First-principles data

CuBaSeF (P4/nmm, no. 129) was studied in DFT-LDA (remark: doubtful), where its ⟨ε_∞⟩ equals 6.369 and its direction-averaged n(0) equals 2.524.
Co₃Nb₃C (Fd3̄m, no. 227) was studied in DFT (PBE), where its unit cell dimension a equals 11.35 angstrom. Experimentally, it has a = 11.633 Å (eta (filled Ti2Ni type)).
β-germanium(IV) nitride (P6₃/m, no. 176) ((0001)-plane biaxial strain: +3%) was studied in MACE-MPA-0+D3(BJ) (machine-learned potential), where its strain-induced change in total energy equals 23.52 meV/atom and its mean in-plane stress (negative in compression) equals 9.796 GPa.
Within SevenNet-0 (machine-learned potential), ZnCd₂S₂Se (P3m1, no. 156) (+2.4% [112̄0] uniaxial strain) is found to have a V/N of 25.5 Å³/atom.
CdI₂ (cadmium(II) iodide) (P4₂/nmc, no. 137) (at the lattice parameters of HgI₂) was studied in rVV10, where its hole effective mass (harmonic mean over directions) equals 0.596 m0, its G_VRH equals 6.08 GPa, its polycrystalline Young's modulus (Hill) equals 16.27 GPa, its C11 equals 31.33 GPa and its C12 equals 6.98 GPa. Measurements on unstrained CdI2 (CdI2 type, P-3m1) find a shear modulus of 8.51 GPa (298 K, Hill average of single-crystal elastic constants, Brillouin scattering).
Ta₂CS (R3̄m, no. 166) was studied in DFT (PBEsol), where its min. optical phonon freq. at Γ (imag. as negative) equals 155.7 cm⁻¹.
K4ZnP2 (C2221) (+4.5% biaxial strain in the (001) plane) was studied in RPBE, where its electron effective mass equals 0.26 m0.
AlGaMo₆ (Pm3̄, no. 200) was studied in DFT (PBEsol), where its unit cell dimension a equals 4.918 angstrom, its density ρ equals 9.387 g/cm³ and its average nearest-neighbor distance ⟨d_NN⟩ equals 2.530 angstrom.
Within GFN1-xTB (tight binding), GeSi₄C₅ (I4̄m2, no. 119) ((001)-plane biaxial strain: +0.8%) is found to have a strain-induced change in total energy of 1.521 meV/atom and a mean in-plane stress (negative in compression) of 2.643 GPa.
Al₂Mo (P4/mmm, no. 123) ((001)-plane biaxial strain: +1.5%) was studied in EAM (force field), where its strain-induced change in total energy equals 2.725 meV/atom and its mean in-plane stress (negative in compression) equals 1.306 GPa.
Within rigid-ion Morse (force field), Ba2TiSi2O8 (P4bm) (+4.5% biaxial strain in the (001) plane) is found to have a strain-induced change in total energy of 37.98 meV/atom and a mean in-plane stress (negative in compression) of 8.634 GPa.
C15 V₂Zr (Fd3̄m, no. 227) was studied in DFT (PBEsol), where its V/N equals 15.9 Å³/atom. When V2Zr (Fd-3m) is measured, the volume is 17.01 Å³/atom (diffraction).
Within r2SCAN meta-GGA, Rh₃Pt₅ (I4/mmm, no. 139) ((001)-plane biaxial strain: +1%) is found to have a mean density of states in a window of roughly ±0.2 eV centred on E_F of 1.726 states/eV per atom, a strain-induced change in total energy of 2.866 meV/atom and a mean in-plane stress (negative in compression) of 3.118 GPa.
Within DFT (PBEsol), VTi₂TaSi₄ (Pmm2, no. 25) is found to have a unit cell dimension a of 3.474 angstrom, a lattice constant b of 7.522 angstrom, a lattice constant c of 4.355 angstrom, a density ρ of 6.420 g/cm³, an average nearest-neighbor distance ⟨d_NN⟩ of 2.551 angstrom and a shortest Si nearest-neighbour distance of 2.539 angstrom.
Within DFT (PBE), PbTaCSn (P3m1) (on the lattice of GeTaCSn) is found to have a mean density of states in a window of roughly ±0.2 eV centred on E_F of 0.564 states/eV per atom.
As₃Se₂S (P3̄m1, no. 164) (under 5 GPa) was studied in PET-OMat-S (machine-learned potential), where its V/N equals 19.5 Å³/atom.